{"formula": "Mg2SrS3", "sg": "P-3m1", "xc": "PET-OMAD-S (machine-learned potential)", "modulus of rigidity (Hill average) [GPa]": 41.54, "E_Hill [GPa]": 103.0, "C11 [GPa]": 115.6, "C12 [GPa]": 40.28, "C13 [GPa]": 38.41, "C33 [GPa]": 126.6}
{"formula": "Cu2GeS2Se", "sg": "Imm2", "xc": "r2SCAN meta-GGA", "ΔH_f [eV per atom]": -0.40}
{"formula": "Fe4AsP3Te4", "sg": "P1", "xc": "HSE06 hybrid DFT", "average distance from As to its 3 nearest neighbors [Å]": 2.300}
{"formula": "CdPbAs2", "sg": "I-42d", "xc": "r2SCAN meta-GGA", "volumetric mass density [g/cm^3]": 6.499, "nearest-neighbor distance averaged over all atoms [Å]": 2.675, "lattice parameter a [Å]": 6.219, "cell length c [Å]": 12.41, "Pb-site bond length averaged over the 4 nearest neighbours [Å]": 2.723}
{"formula": "hcp aluminium", "sg": "P6_3/mmc", "case": "+0.8% strain applied along the [0001] axis", "xc": "GGA-PBEsol", "remark": "without LO-TO splitting", "maximum zone-center phonon frequency (no LO-TO splitting) [cm-1]": 311}
{"formula": "wurtz-stannite MgCu2SiS4", "case": "+1% (001) biaxial strain", "xc": "r2SCAN meta-GGA", "computed lowest direct band-gap energy E_dir [eV]": 2.149, "measured": "unstrained MgCu2SiS4 (Pmn21): optical gap 3.2 eV (at an unstated temperature, by diffuse reflectance)"}
{"formula": "Cs2SnBrI3", "sg": "Immm", "xc": "DFT-LDA", "S-wave velocity of the polycrystalline material [km/s]": 1.074, "Θ_D (elastic) [K]": 101.0}
{"formula": "MgGdPtGe2", "sg": "I-4m2", "xc": "GGA-PBEsol", "ΔH_f [eV per atom]": -0.81}
{"formula": "SbRh3", "sg": "Pm-3m", "case": "+2.4% (001) biaxial strain", "xc": "OFR2", "D(E) averaged from about 0.2 eV below to about 0.2 eV above E_F [states/eV per atom]": 0.591, "average Fermi velocity [10⁵ m/s]": 3.207, "energy difference ΔE with respect to the unstrained lattice [meV/atom]": 16.81, "half-trace of the in-plane stress tensor (compression negative) [GPa]": 7.508}
{"formula": "Fe2NiPb", "sg": "F-43m", "xc": "r2SCAN-L", "computed band gap [eV]": 0.00}
{"formula": "HfZrTiTe6", "sg": "R3", "xc": "HSE06+D3(BJ)", "computed band gap [eV]": 0.00}
{"formula": "ZrTiPd2Cu2In2", "sg": "P-4m2", "xc": "HSE06 hybrid DFT", "remark": "without LO-TO splitting", "maximum zone-center phonon frequency (no LO-TO splitting) [cm-1]": 217}